Compound	Symmetry	Method	Log moment slope with log volume	Hydrostatic bulk modulus [GPa]	measured
Fe5Ni7	C2/m	DFT-r2SCAN	0.62	192	-
cubic Sn2Sc6C	#225	DFT-r2SCAN	1.55	81.4	-
V6FeCo	P4/mmm	DFT-r2SCAN	5.39	162	-
tetragonal Ga2Co3	#123	DFT-r2SCAN	1.43	180	-
hexagonal EuH2 (europium(II) hydride)	#194	DFT-r2SCAN	0.01	47.9	EuH2 (Pnma): bulk modulus 39.9 GPa (powder, compression in helium)
filled skutterudite Fe4BaP12	-	DFT-r2SCAN	3.48	140	-
cubic RhCr3N	#221	DFT-r2SCAN	1.27	163	-
Zr4Co3Cu	Pmm2	DFT-r2SCAN	3.57	126	-
tetragonal RhCoFe2N	#123	DFT-r2SCAN	0.43	218	-
MnCoB3	Cmcm	DFT-r2SCAN	1.63	242	-
Co4Pt	I4/m	DFT-r2SCAN	0.46	206	-
tetragonal SnTiSc	#129	DFT-r2SCAN	0.82	86.8	-
orthorhombic Mn4GeAs3	#25	DFT-r2SCAN	0.84	67.2	-
tetragonal InSc	#123	DFT-r2SCAN	0.47	70.9	-
monoclinic SrMn3B4O12	#5	r2SCAN+U	0.46	145	-
rhombohedral Co3NiAs3S5	#146	DFT-r2SCAN	1.71	123	-
MoPt5	Cmmm	DFT-r2SCAN	6.21	271	-
La2Fe2Si2N	C2/m	DFT-r2SCAN	1.25	82.3	-
inverse Heusler Fe2CoSi	F-43m	DFT-r2SCAN	1.30	215	-
Y2FeIr3	R-3m	DFT-r2SCAN	0.82	178	-
La5Pd2Bi	I4/mcm	DFT-r2SCAN	0.46	49.8	-
orthorhombic GaRuCoY2	#44	DFT-r2SCAN	2.37	92.5	-
MnCoZn	I4mm	DFT-r2SCAN	0.65	127	-
tetragonal Fe2ScSi2	#139	DFT-r2SCAN	0.82	132	-
tetragonal FeCoSr2O6	#139	r2SCAN+U	0.37	140	-
rhombohedral La4P2Te	#166	r2SCAN+rVV10	0.29	53.1	-
hexagonal Hg3K5F12	#189	DFT-r2SCAN	0.07	34.9	-
Cu6InO8	Fm-3m	DFT-r2SCAN	0.51	151	-
monoclinic Pd2Mn	#12	DFT-r2SCAN	0.36	151	-
cubic Pt5Co24	#217	DFT-r2SCAN	0.46	223	-
tetragonal GaPt5Fe4	#123	DFT-r2SCAN	0.37	214	-
monoclinic Cu5Fe	#12	DFT-r2SCAN	0.47	160	-